The (1 1 0) surface of NbHf₂CN₂ in I4mm, tetragonal (4.5 Å film) was studied in r2SCAN+D3(BJ)-ATM+SOC, where its N(E) within ~0.2 eV of EF equals 0.488 states/eV per atom.
Within DFT (r2SCAN), the (1 1 0) surface of aluminum vanadate in Cmcm, orthorhombic (13.6 Å film) is found to have an IP of 8.1 eV.
Within HSE06+D3, Hf2TiS4Se2 in C2/m is found to have a calculated lowest direct bandgap of 1.148 eV.
Within OFR2, Ge_As in barium arsenide Ba₂As in Pnma, orthorhombic (1 in 8) (remark: doubtful: it includes the strain energy of another functional's geometry) is found to have an energy of substitution of 1.1 eV.
Within hybrid DFT (HSE06), Ag substituting for Cu in LuCu6O8 in Fm-3m (8.33% Ag) is found to have a N(E) within ~0.4 eV of EF of 0.296 states/eV per atom.
Within DFT (r2SCAN), the (1 0 0) surface of intermetallic Zr₄CoPt in I422, tetragonal (9.7 Å film) is found to have a N(E) within ~0.2 eV of EF of 1.101 states/eV per atom.
Zr_Hf (q = 0) in hafnium zirconium germanide HfZrGe₂ in R3̄m, rhombohedral (28-atom cell, from the pure elements) was studied in hybrid DFT (HSE06) (remark: doubtful: it includes the strain energy of another functional's geometry), where its E_f equals -0.4 eV.
The (0 0 1) surface of intermetallic Pt₂Ag₃ in I4/mmm, tetragonal (10.3 Å film) was studied in hybrid DFT (HSE06), where its N(E) within ~0.2 eV of EF equals 0.304 states/eV per atom.
Within BLYP, the strontium gallium oxide Sr₃GaO in Pm3̄m, cubic is found to have a calculated VBM–CBM gap of 0.0 eV.
The (1 0 0) surface of NbYAsO in P4/nmm, tetragonal (7.9 Å film) was studied in HISS (remark: doubtful), where its calculated VBM–CBM gap equals 0.2 eV.
The (112̄0) surface of intermetallic AuCuSn₂ in R3̄, rhombohedral (7.3 Å film) was studied in DFT (PBEsol), where its surface energy equals 0.8 J m-2.
Within DFT (PBEsol), Sn_Si in TiSrSi₂O₇ in Cmcm, orthorhombic (1 in 8) (remark: doubtful: the cell isn't fully relaxed) is found to have an energy of substitution of 5.2 eV.
Within DFT (r2SCAN), SnLaSbO₆ in P3̄1m, trigonal is found to have a unit cell dimension a of 5.343 Å, a c-axis lattice parameter of 10.55 Å, a calculated density of 6.051 g/cm3, an average nearest-neighbor distance of 2.066 Å and a mean La–neighbor distance (3 nearest neighbors) of 2.320 Å.
I_S (site 2 of 3) in enargite Cu₃AsS₄ (1 in 16) was studied in DFT (r2SCAN), where its energy of substitution equals 1.2 eV.
Within hybrid DFT (HSE06), InAl₉Ga₂P₆Sb₆ in P1, triclinic (middle pair) (remark: doubtful: the reference from which the result counts may be unsound) is found to have a binding energy Eb of the defect pair (negative for attraction) of 0.100 eV.
Te_Se in a sheet of MgPSe₃ (1 in 24) was studied in HISS, where its IP equals 6.8 eV.
Ga₂GeS in I4̄2d, tetragonal was studied in DFT (r2SCAN), where its incompressibility equals 67 GPa.
A neutral As-on-Zn antisite in CaZnAsH in R-3m (56-atom cell) was studied in DFT (PBEsol), where its total magnetic moment per cell equals 1 Bohr magnetons and its maximum site-projected spin moment equals 0.133 Bohr magnetons.
Within SevenNet-0 (machine-learned potential), Cl_F (site 1 of 3) in a sheet of In₃SeF₇ (1 in 21) is found to have an energy of substitution of 1.6 eV.
Within r2SCAN+rVV10, the yttrium nickel germanide YNiGe₂ in Cmcm, orthorhombic (remark: doubtful: it includes the strain energy of another functional's geometry) is found to have an enthalpy of formation of -0.8 eV per atom.
Within DFT (r2SCAN), Ba3Ag2Zn4 in C2/m is found to have a cell volume per atom of 29 Å³/atom.
Within HSE03, the (0 0 1) surface of intermetallic TiV₃ in P4/nmm, tetragonal (12.5 Å film) is found to have an E_vac − EF of 3.3 eV.
A neutral Mg vacancy in MgHf3N4 in Pm-3m (32-atom cell, from the pure elements) was studied in DFT (PBEsol) (remark: doubtful), where its E_f equals 1.8 eV.
Hf2Zr2NbN5 in Imm2 was studied in PET-OMAD-S (machine-learned potential), where its lowest zone-center optical phonon frequency (negative if imaginary) equals 64.56 cm⁻¹.
The (1 0 0) surface of GaMgNO in Pca2₁, orthorhombic (14.0 Å film) was studied in hybrid DFT (HSE06), where its average nearest-neighbor distance equals 1.907 Å, its geometric slab thickness excluding atomic radii equals 12.26 Å and its separation of the closest pair of atoms equals 1.789 Å.
Within hybrid DFT (HSE06), barium zinc oxysulfide in P3m1, trigonal is found to have a cell volume per atom of 22 Å³/atom. Experiment gives BaZnOS (Cmcm) a volume of 19.47 Å³/atom (240 K, diffraction).
Mn_Cu in rhombohedral CuLaO₃ (1 in 8) was studied in hybrid DFT (HSE06), where its N(E) within ~0.4 eV of EF equals 0.041 states/eV per atom, its electron spin polarization in an energy window around EF equals 98.74 %, its total magnetic moment per cell equals 2 Bohr magnetons and its maximum site-projected spin moment equals 2.953 Bohr magnetons.
Within DFT (r2SCAN), Zr_Nb in beta-diniobium carbide (1 in 18) is found to have an energy of substitution of 0.1 eV.
Within hybrid DFT (HSE06), the (1 0 0) surface of titanium nitride Ti₄N₅ in I4/m, tetragonal (9.9 Å film) (remark: doubtful: it includes the strain energy of another functional's geometry) is found to have a surface energy of 1.4 J m-2.
Rh₂Cs₂Se₃S in Cm, monoclinic was studied in MACE-MPA-0 (machine-learned potential), where its incompressibility equals 50 GPa.
Within PET-OMat-S (machine-learned potential), ZrHfAg₂Sc₂S₈ in C2/m, monoclinic is found to have an incompressibility of 69 GPa.
The (110) surface of VNi in P4/mmm (7.0 Å film) was studied in hybrid DFT (HSE06), where its calculated VBM–CBM gap equals 0.0 eV.